Simulation summary

* Ga4Al3N7 (#160): PBEsol energy of formation -0.95 eV/atom
* AlTiPt6 (#123), lattice parameters set to MgTiPt6 values: HSE06 density of states within about 0.2 eV of the Fermi level 0.415 states/eV per atom
* YRhInAl4 (#123): SevenNet-l3i5 (machine-learned potential) bulk modulus 94 GPa
* NiIn2 (#140): PBEsol (remark: doubtful) density of states within about 0.2 eV of the Fermi level 0.441 states/eV per atom
* Ca2SnSe3 (P-3m1), on the lattice of Ca2SnS3: MVS calculated band gap 1.09 eV
* BiRhBr6 (#5): PET-MAD-S 1.6+D3(BJ) (machine-learned potential) bulk modulus 15 GPa
* Ga6As5Sb (P-4m2): PET-OMat-S (machine-learned potential) mean lattice thermal conductivity at 300 K 17.62 W/(m K), lattice thermal conductivity across the c axis at 300 K 19.53 W/(m K), lattice thermal conductivity along the c axis at 300 K 13.80 W/(m K), mean lattice thermal conductivity at 300 K with a single isotope of each element 17.90 W/(m K)
* Pt3AuAl8 (#221): rMS-RPBEl volume 17.6 Å³/atom
* In2BC2 (#139): optB86b-vdW density of states within about 0.2 eV of the Fermi level 0.157 states/eV per atom
* BaSr2La4O9 (#146): MACE-MPA-0 (machine-learned potential) shear modulus (Hill average) 22.00 GPa, Young's modulus (Hill average) 60.73 GPa, elastic constant C11 140.4 GPa, elastic constant C12 76.36 GPa, elastic constant C13 45.40 GPa, elastic constant C33 146.4 GPa
* SnTaNbO6 (#8): Hartree-Fock (remark: doubtful: it relaxed to a cell whose proportions differ from the given one's by over 8%) calculated smallest direct gap 10.74 eV
* CsTlTe (#156): SevenNet-0 (machine-learned potential) (remark: doubtful: it relaxed to a cell whose proportions differ from the given one's by over 8%) elastic constant C44 6.84 GPa, Poisson's ratio (Hill average) 0.379, longitudinal speed of sound in a polycrystal 1.762 km/s, transverse speed of sound in a polycrystal 0.779 km/s, elastic Debye temperature 73.02 K
* Co2HfSi2 (#139): PBEsol density of states within about 0.2 eV of the Fermi level 0.506 states/eV per atom, Drude plasma energy (mean over directions) 4.477 eV, Drude plasma energy (in the basal plane) 3.726 eV, Drude plasma energy (along c) 5.691 eV, resistivity times mean free path, ρλ (mean over directions) 12.19 10⁻¹⁶ Ω m², resistivity times mean free path, ρλ (in the basal plane) 16.30 10⁻¹⁶ Ω m²
* InGaAl2N4 (#111): r2SCAN (remark: without LO-TO splitting) top optical phonon 691 cm-1
* Na4SeS3 (P3m1): PET-OMat-S (machine-learned potential) volume 23.5 Å³/atom
* Sr2ZnO2Br2 (#12), +1% isotropic strain within the (100) plane: MACE-MPA-0 (machine-learned potential) energy relative to the unstrained cell 0.882 meV/atom, mean in-plane stress, positive in tension 0.617 GPa
* LaAuN (#129): HISS (remark: without LO-TO splitting) top optical phonon 463 cm-1
* α-quartz SiO2 (#154), +6.75% [1-100]/[0001] shear strain: rigid-ion Morse (force field) (remark: without LO-TO splitting) top optical phonon 1074 cm-1; vs expt.: unstrained SiO2 (P3221): highest zone-centre phonon 1157 cm⁻¹ (1.5 K, infrared reflectivity fit)
* InGa2AlAs4 (P3m1): r2SCAN (remark: without LO-TO splitting) top optical phonon 369 cm-1
* InVO2 (#166), +4.5% [0001]/[1-100] shear strain: LDA net moment 0.41 μB/atom
* Y2SiS (#123): PBEsol volume 22.2 Å³/atom
* Lu3CuO6 (#2), uniaxial strain ∥ [100]: +3%: DD-r2SCANH+SOC calculated band gap 2.31 eV
* BTe (#42), lattice parameters set to BSe values: rev-vdW-DF2 density of states within about 0.2 eV of the Fermi level 0.114 states/eV per atom
* Rb2PbO3 (#36): optPBE-vdW volume 21.2 Å³/atom; vs expt.: volume 20.34 Å³/atom (diffraction)